Simulation summary

1. B2AsP [I-42d]: r²SCAN+rVV10 volume 12.6 Å3/atom
2. tetragonal Ba₃Si₂O₅Br₄ [#90], site: Ba1: an estimate of Ce³⁺'s light (PBEsol ΔSCF and a learned potential's force constants, scaled to measurement) (remark: in a strongly distorted host) estimated Eem (Ce³⁺, 5d→4f) 3.25 eV
3. Rb4Fe16GeAsTe14 [Cm]: DFT (r2SCAN) density 5.52 g/cm3, E_hull (compound itself excluded from the hull) 109 meV atom⁻¹, E_coh per atom 3.48 eV atom⁻¹, density of states at the Fermi energy 0.08 per eV per atom
4. hexagonal Al₂NbN₄H₂ [#194]: DFT (r2SCAN) B0 78 GPa
5. orthorhombic Zn₃CrN₄ [#31]: DFT (r2SCAN) B0 169 GPa
6. NaU2Hf4P7 [P-6m2]: DFT (r2SCAN) (remark: the magnetic order is undecided) net spin moment 0.00 μB per atom
7. orthorhombic W₂ReFeB₃ [#63]: r²SCAN, with the LDA for the positron defect-free positron lifetime τ_bulk 90 ps
8. La3GaN [Pm-3m]: r²SCAN+rVV10 average surface energy γ_avg of the Wulff particle 1.05 J m-2, fraction of the Wulff shape covered by the predominant {hkl} family 41 %, equilibrium morphology flatness 1, particle elongation (Gibbs–Wulff construction) 1, sphericity of the equilibrium crystal shape 0.96, formation energy at a particle size of 5 nm -0.768 eV atom⁻¹
9. orthorhombic TaMo₃Se₂S₆ [#25]: r²SCAN+rVV10 net spin moment 0.00 μB per atom
10. tetragonal BaSnSb₂ [#140]: r²SCAN+rVV10 volume 33.5 Å3/atom
11. trigonal Y₆O₆(CN₂)₂Se [#164]: a fit to the RPA's screening (on r²SCAN's bands) inverse screening length μ 1.37 Å⁻¹
12. monoclinic Li₇Hf₁₄N₁₈ [#12]: DFT (r2SCAN) density 11.00 g/cm3, E_hull (compound itself excluded from the hull) 24 meV atom⁻¹, E_coh per atom 6.45 eV atom⁻¹, density of states at the Fermi energy 0.14 per eV per atom
13. orthorhombic BeSnN₂ [#33]: DFT (r2SCAN) volume 10.9 Å3/atom
14. triclinic indium orthovanadate [#2], (011̄) surface plane: r²SCAN+rVV10 surface energy 0.66 J m-2
15. TlI-type silver monochloride: hybrid DFT (HSE06) calculated band-gap energy 1.88 eV [observed: AgCl (Fm-3m): band gap 3.2 eV (indirect)]
16. rhombohedral Ca₂Sc₈N₉ [#166], He in an interstitial position (Heᵢ): DFT (r2SCAN) (remark: in a cell of 57 atoms) Eb of one added He atom -1.06 eV, relaxation volume Ω_rel of an interstitial helium atom 5.3 Å³
17. ScAl4N5 [P63mc]: DFT (r2SCAN) volume 10.8 Å3/atom
18. monoclinic AgBiNiTeO₆ [#7]: r²SCANh formation enthalpy -1.05 eV atom⁻¹
19. tetragonal Cs₃SiF₇ [#127]: r²SCAN+rVV10 formation enthalpy -3.39 eV atom⁻¹
20. trigonal La₆SiTe₅ [#164]: r²SCAN+D4 B0 58 GPa
21. trigonal Mg₂ZnTe₃O₁₂ [#162]: hybrid DFT (HSE06) volume 11.1 Å3/atom
22. Ti2AgO [P-3m1]: DFT (r2SCAN) density 6.78 g/cm3, E_hull (compound itself excluded from the hull) 123 meV atom⁻¹, E_coh per atom 5.14 eV atom⁻¹, density of states at the Fermi energy 0.46 per eV per atom
23. cubic La₂CdTe₄ [#227]: r²SCAN+rVV10 net spin moment 0.00 μB per atom
24. cubic zinc(II) fluoride [#225]: hybrid DFT (HSE06) calculated band-gap energy 5.91 eV [observed: ZnF2 (P42/mnm): band gap 7.0 eV]